Crystal; Space group; Theory; Volume [Å³/atom]; measured
cubic FeNaO2; Fd-3m; r2SCAN; 10.4; FeNaO2 (Pna21): volume 13.60 Å³/atom (diffraction)
tetragonal BeSrN3; P4/mbm; PBE; 13.4; -
hexagonal IrTeCl; P6_3mc; r2SCAN+rVV10; 23.8; -
hexagonal LaSI; P6_3mc; r2SCAN+D4; 37.3; -
RbPmF4; P4/mmm; r2SCAN; 17.2; -
tetragonal BeSc2S4O16; P-4; r2SCAN; 14.6; -
monoclinic VNb2N5; C2/m; r2SCAN; 11.6; -
cubic Hg2K; Fd-3m; r2SCAN; 29.9; Hg2K (Imma): volume 30.55 Å³/atom (diffraction)